With WC, we obtain for VTaO4 (space group Cmmm, no. 65) a net magnetic moment μ of 0.32 Bohr magnetons per atom.
With PBEsol, we obtain for a 2D sheet of Ga6Se5S a mean NN distance of 2.412 Å, a z_max − z_min of the atomic positions of 4.819 Å, a lattice constant a of 6.427 Å and a ⟨dNN⟩ (Ga site, 4-fold coordination) of 2.436 Å.
With PET-OMat-S+D3(BJ) (machine-learned potential), we obtain for AlAgSTe (space group Pmm2, no. 25) a volume of 23.1 Å^3/atom.
Calculations on BaCo2Ge2O8 (space group P1, no. 1) with r2SCAN yield a largest local magnetic moment (spin contribution) of 3.000 Bohr magnetons.
With PBEsol, we obtain for Na2Li2OS (space group R-3m, no. 166) a mass density of 1.869 g cm⁻³, a mean NN distance of 2.364 Å, a lattice constant a of 4.094 Å, a c of 19.81 Å and a ⟨dNN⟩ (S site, 8-fold coordination) of 2.610 Å.
Calculations on LiNb2O5 (space group Pnma, no. 62) with r2SCAN (remark: doubtful: a missing or small moment may come from starting with too little spin, or none) yield an electronic density of states near the Fermi level (within about 0.4 eV) of 0.430 states/eV per atom.
Calculations on FeCoPt (space group Imm2, no. 44) with PBEsol yield a net magnetic moment μ of 1.57 Bohr magnetons per atom.
Calculations on GeSi5N8 (space group Pm) (-1% uniaxial strain along [010]) with GFN1-xTB (tight binding) yield a volume of 11.5 Å^3/atom.
Calculations on a 2D sheet of CdI2 with r2SCAN+rVV10 yield an ionization potential (IP) of 6.63 eV.
With optB88-vdW, we obtain for KAuBr2 (space group P-3m1, no. 164) a CBM effective mass of 0.30 m₀.
Calculations on GeSi3C3Sn (space group P3m1) with optB88-vdW (remark: doubtful: it includes the strain energy of another functional's geometry) yield a ΔHf of 0.22 eV atom⁻¹.
Calculations on Fe5Mn3Pt2 (space group R-3m, no. 166) with PET-OMat-S (machine-learned potential) yield a K0 of 106 GPa.
With PBEsol, we obtain for CuGe2N3 (space group Cmc2_1, no. 36) (-0.8% biaxial strain in the (001) plane) an electronic density of states near the Fermi level (within about 0.4 eV) of 0.043 states/eV per atom.
With GLLB-SC, we obtain for beta-BeO a CBM effective mass of 0.59 m₀.
Calculations on hexagonal close-packed Ru (-1.6% biaxial strain in the (10-10) plane) with PW91 yield a volume of 13.6 Å^3/atom. When unstrained Ru (P63/mmc) is measured, the volume is 13.57 Å³/atom (diffraction).
With PET-OMat-S (machine-learned potential), we obtain for In3GaPSb2As (space group Pmm2, no. 25) (-3% uniaxial strain along [001], other dimensions held) a lowest zone-center optical phonon frequency (negative if imaginary) of 42.78 1/cm.
With PBE, we obtain for HfSi4C3Ge2 (space group I-4m2, no. 119) a ΔHf of 0.18 eV atom⁻¹.
With r2SCAN, we obtain for SnGe2 (space group Pnnm, no. 58) a volume of 23.4 Å^3/atom.
Calculations on FeCoAl2 (space group Pmc21) with PBE yield an electronic density of states near the Fermi level (within about 0.2 eV) of 0.840 states/eV per atom, a DOS spin polarization near EF of -52.31 % and a largest local magnetic moment (spin contribution) of 1.972 Bohr magnetons.
Calculations on Zn6CN2Te (space group Pmn2_1, no. 31) (+2.4% biaxial strain in the (100) plane) with PET-MAD-S 1.6 (machine-learned potential) yield an energy difference ΔE with respect to the unstrained lattice of 5.021 meV atom⁻¹ and a ⟨σ∥⟩ (tension positive) of 1.889 GPa.
Calculations on InNbC2 (space group P63mc) (on the lattice of InVC2) with PBE yield a CBM effective mass of 0.35 m₀.
Calculations on CsCl-type CuZr with PET-OMat-S (machine-learned potential) yield a K0 of 114 GPa. In experiments on CuZr (amorphous), the bulk modulus is 121.5 GPa (ultrasonic velocity).
Calculations on In4YSc3N8 (space group P3m1, no. 156) (-2% biaxial strain in the (11-20) plane) with r2SCAN yield a lattice constant a of 3.571 Å, a c of 21.47 Å, a mass density of 5.453 g cm⁻³, a mean NN distance of 2.128 Å, a d_min(Y–first shell) of 2.177 Å and a longest Y bond length in the first coordination shell of 2.319 Å.
Calculations on Sn4GeSi7 (space group Cm) (+2% uniaxial strain along [010]) with r2SCAN yield a volume of 25.2 Å^3/atom.
Calculations on PdSi4 (space group Ccce, no. 68) with PBEsol yield a volume of 15.0 Å^3/atom.
Calculations on HfTe2 (space group P-3m1) with LDA yield an electronic density of states near the Fermi level (within about 0.2 eV) of 0.314 states/eV per atom.
Calculations on K2TiMoO6 (space group Amm2, no. 38) with SevenNet-0 (machine-learned potential) yield a lowest zone-center optical phonon frequency (negative if imaginary) of 117.7 1/cm.
Calculations on MnFeGa4O8 (space group F-43m, no. 216) (-2.4% uniaxial strain along [110]) with PET-OMat-S (machine-learned potential) (remark: not the ground state) yield an energy difference ΔE with respect to the unstrained lattice of 3.382 meV atom⁻¹ and an applied uniaxial stress (σ > 0 for tension) of -4.057 GPa.
Calculations on Ni3Cu (space group I4/mmm, no. 139) (-3% uniaxial strain along [110]) with PBE yield a theoretical electronic band gap of 0.00 eV.
Calculations on IrPtSi2 (space group P2_1/m, no. 11) (-2.4% biaxial strain in the (001) plane) with r2SCAN yield an electronic density of states near the Fermi level (within about 0.2 eV) of 0.122 states/eV per atom.
With r2SCAN+rVV10, we obtain for InGaS2 (space group P-6m2, no. 187) a theoretical direct gap Eg,dir of 1.525 eV.
Calculations on Ca2Zn3Se2Te3 (space group R3m, no. 160) with PBE yield a CBM effective mass of 0.14 m₀.